rucklidgeite (PbBi2Te4) (space group R-3m) | rev-vdW-DF2 | enthalpy of formation: -0.28 eV/atom [experiment: formation enthalpy = -168.5 kJ/mol, or -0.2495 eV/atom (298 K)]
lead selenite (PbSeO₃) (space group P2₁/m, #11) | rev-vdW-DF2 | enthalpy of formation: -1.12 eV/atom [experiment: formation enthalpy = -537.6 kJ/mol (monoclinic, 298 K)]
MnP-type tungsten phosphide (space group Pnma, #62), ISPIN = 1 | r2SCAN | enthalpy of formation: -0.39 eV/atom
BaSrBr4 (space group Pmc21) | r²SCAN+rVV10 | enthalpy of formation: -2.49 eV/atom
TaI₂Br₂ (space group Immm, #71) | optB86b-vdW | enthalpy of formation: -0.69 eV/atom
LiCrSe2 (space group I41/amd) | r2SCAN | enthalpy of formation: -0.98 eV/atom
Ba₃SbF₄ (space group P3̄m1, #164) | r²SCAN+rVV10 | enthalpy of formation: -3.31 eV/atom
AsTeI (space group Pnma, #62) | r²SCAN+rVV10 | enthalpy of formation: -0.12 eV/atom
Cd2AsCl2 (space group C2/m) | r²SCAN+rVV10 | enthalpy of formation: -0.87 eV/atom
IrLu₂GeTe (space group R3m, #160) | r2SCAN | enthalpy of formation: -1.15 eV/atom
Pd₂As (space group P6̄2m, #189) | r2SCAN | enthalpy of formation: -0.36 eV/atom
cesium molybdate (Cs₂MoO₄) (space group Fddd, #70) | r2SCAN | enthalpy of formation: -2.27 eV/atom [experiment: Cs2MoO4 (Pnma): formation enthalpy = -1510 kJ/mol (298 K, thermochemical tables)]
Sr₂SiSe₃S (space group P2₁, #4) | r²SCAN+rVV10 | enthalpy of formation: -1.68 eV/atom
SrPdAl (space group Cmcm) | r2SCAN | enthalpy of formation: -0.63 eV/atom
half-Heusler PdScSb | r²SCAN+rVV10 | enthalpy of formation: -1.14 eV/atom
SrZnH (space group Cmcm) | r²SCAN+rVV10 | enthalpy of formation: -0.36 eV/atom